{"formula": "ordered W0.5Mo0.5Se2", "sg": "Cm", "case": "external pressure of 6 GPa", "xc": "HISS", "calculated band gap [eV]": 1.14, "lab value": "W0.5Mo0.5Se2 (monolayer, P63/mmc): optical gap 1.57 eV (monolayer, 300 K, photoluminescence)"}
{"formula": "Zr3Ta2Al", "sg": "Cmmm", "xc": "r2SCAN+rVV10", "formation energy [eV/atom]": -0.04}
{"formula": "AgInSn2", "sg": "P4/mmm", "case": "shear strain of +4.5% between the [100] and [001] directions", "xc": "HISS", "density of states within about 0.2 eV of the Fermi level [states/eV per atom]": 0.330, "mean Fermi velocity [10⁵ m/s]": 10.62, "shear stress [GPa]": 0.454}
{"formula": "TaNbSi3C5", "sg": "P3m1", "xc": "HSE", "shear modulus (Hill average) [GPa]": 113.1, "Young's modulus (Hill average) [GPa]": 288.7, "elastic constant C11 [GPa]": 429.8, "elastic constant C12 [GPa]": 121.5, "elastic constant C13 [GPa]": 107.0, "elastic constant C33 [GPa]": 405.4}